Formula; Symmetry; System; Method; Remark; Volume [Å³/atom]; measured
monoclinic C18H8N4O2; P2_1/c; external pressure of 1 GPa; HSE06+D3(BJ); -; 9.3; C18H8N4O2 (P21/c) at ambient pressure: volume = 10.16 Å³/atom (296 K, diffraction)
orthorhombic Hf2Si4TaW4Zr; Amm2; -; MS-B86bl; -; 15.8; -
LaCdGeI; R-3m; -; r2SCAN+D3(BJ); -; 31.4; -
PdHF6; C2/m; -; r2SCAN+D3(BJ); doubtful; 11.5; -
TiCu2Al; Fm-3m; -2.4% biaxial strain in the (111) plane; r²SCAN; -; 12.9; unstrained TiCu2Al (Fm-3m): volume = 13.66 Å³/atom (diffraction)
triclinic C2H7N3S2; P-1; external pressure of 1 GPa; r2SCAN+rVV10; -; 9.2; -
Ni6SiGe; P4/mmm; +2% uniaxial strain along [100]; PBEsol; -; 10.7; -
monoclinic K2SeSnTe; P2_1/m; -; PET-OMat-S (machine-learned potential); -; 40.8; -
rhombohedral C3Ga2Hf5; R-3m; -; MACE-MPA-0 (machine-learned potential); -; 15.6; -
tetragonal ordered NaBr0.5I0.5; P4/mmm; P2/m ordering, 67% unlike pairs; HSE06; -; 30.6; -
rhombohedral LiTe2Yb; R-3m; -; HSE06; -; 27.6; -
cubic Au2Pb; Fm-3m; -; PBEsol; -; 23.8; Au2Pb (Fd-3m): volume = 20.75 Å³/atom (diffraction)
monoclinic GeSc6Se2Te3; C2/m; -; MACE-MPA-0 (machine-learned potential); -; 23.2; -
tetragonal Li2MgS4Si; I-4; -; PET-MAD-S 1.6 (machine-learned potential); -; 20.3; -
monoclinic diindium trioxide; C2/m; -; PET-MAD-S 1.6 (machine-learned potential); -; 12.2; In2O3 (R-3c): volume = 12.61 Å³/atom (diffraction)
orthorhombic Si2TiW; Pmn2_1; -; r²SCAN; -; 14.4; -